We ran HSEsol on an ultrathin sheet of indium monotelluride in R3̄m, No. 166 (1-layer slab) and found that its calculated electronic band gap is 2.05 eV. Experiment gives InTe (P63/mmc) a band gap of 1.8 eV (film, 2 layers, scanning tunnelling spectroscopy). We ran rMS-RPBEl on the (001) surface of AuCuIn in I4/mmm (20.4 Å film) and found that its calculated electronic band gap is 0.00 eV. We ran OFR2 on a Pb-on-In substitution (Pb_In) in UNi₄In in F4̄3m, No. 216 (1 of 4 replaced) and found that its electronic DOS in a window of about ±0.4 eV centered on the Fermi energy is 1.211 states/eV per atom, its electron spin polarization in an energy window around E_F is 39.82 % and its maximum atom-resolved spin moment is 1.199 μ_B. When the neutral As self-interstitial (Asᵢ) in CsKZn₂As₂ in P3̄m1, No. 164 (24-site supercell, all Δμ = 0 relative to the elemental phases) is calculated with r2SCAN+SOC (remark: doubtful: it includes the strain energy of another functional's geometry), the defect formation energy is 1.56 eV.